Simulation summary

## AuInO2 (R-3m)
BEEF-vdW results
volume: 15.6 Å³/atom

## CaVZnF₆ (P312), (0001) biaxial strain, ε = +1.2%
HSE06 results
remark: without LO-TO splitting
highest zone-center phonon frequency: 438 cm-1

## Ga₅N₂AsSb₂ (R3m)
PET-OMat-S (machine-learned potential) results
bulk modulus: 58 GPa

## Ta₂Mo (Fmmm)
PBEsol results
bulk modulus: 227 GPa

## Nb2Zn (P4/nmm)
HSEsol results
lowest optical phonon at the zone centre (negative if imaginary): 72.99 cm⁻¹

## WCdInF₆ (P312)
vdW-DF-cx results
remark: doubtful: the cells may be in different spin or electronic states, so their differences needn't come from the stated change; without LO-TO splitting
highest zone-center phonon frequency: 594 cm-1

## Nb₂CoAl₈ (P4/mmm)
SCAN results
volume: 15.3 Å³/atom

## SrPbHf₂O₆ (Imm2), +1% uniaxial strain parallel to [001]
MACE-MPA-0 (machine-learned potential) results
volume: 14.2 Å³/atom

## ordered Ge₀.₂₅Si₀.₇₅O₂ (P4̄)
HSE06 results
volume: 15.5 Å³/atom

## Co₄Ni₂Al₃In₃ (I4/mmm)
BEEF-vdW results
net magnetic moment: 0.18 μB/atom

## Li₄CaN₂ (R3̄m)
MS1 results
density of states within about 0.2 eV of the Fermi level: 0.378 states/eV per atom

## Ba2Lu2O5 (P4/mmm)
optB88-vdW results
computed smallest direct gap: 2.061 eV

## NaLiAgAs (F4̄3m)
PBEsol results
formation energy: -0.34 eV/atom

## HfZrO4 (Pc)
PBEsol results
mean electronic relative permittivity: 5.129
long-wavelength refractive index (mean over directions): 2.265

## K2MgC2O6 (R-3m)
evGW0@PBEsol results
computed band gap: 7.70 eV

## CrMn₂Pd (Fm3̄m)
r2SCAN results
formation energy: 0.09 eV/atom

## CoPd₂Al₃ (P4/mmm)
BEEF-vdW results
density of states within about 0.4 eV of the Fermi level: 0.410 states/eV per atom
spin polarisation near the Fermi level: 7.52 %
largest spin moment on one atom: 0.518 μB

## Sr₂Fe₂OS₂F₂ (I4/mmm)
PBEsol results
density of states within about 0.2 eV of the Fermi level: 0.522 states/eV per atom
spin polarisation near the Fermi level: -27.41 %
largest spin moment on one atom: 2.889 μB
experiment: ordered moment = 3.3 μB (for Fe, 12 K, neutron powder diffraction)

## MgScZr (P4/nmm)
r²SCAN+rVV10 results
formation energy: -0.04 eV/atom

## AgInGeO₄ (I4̄)
PBEsol results
lattice constant a: 5.399 Å
lattice constant c: 7.785 Å
density: 5.259 g/cm³
mean distance to the nearest neighbour: 1.888 Å

## Cs₂K₂BeBi₂ (R3m)
PET-OMat-S (machine-learned potential) results
formation energy: -0.24 eV/atom

## In₃AlN₂P₂ (Amm2)
r2SCAN results
volume: 18.8 Å³/atom

## cubic dicalcium stannide
PET-OMAD-S (machine-learned potential) results
shear modulus (Hill average): 14.84 GPa
Young's modulus (Hill average): 39.83 GPa
elastic constant C11: 64.69 GPa
elastic constant C12: 30.76 GPa
elastic constant C44: 13.57 GPa
Poisson's ratio (Hill average): 0.342

## Ca₂Al₂Se₅ (P3̄m1), (0001) biaxial strain, ε = +1.5%
HSE06+D3 results
lowest optical phonon at the zone centre (negative if imaginary): 36.64 cm⁻¹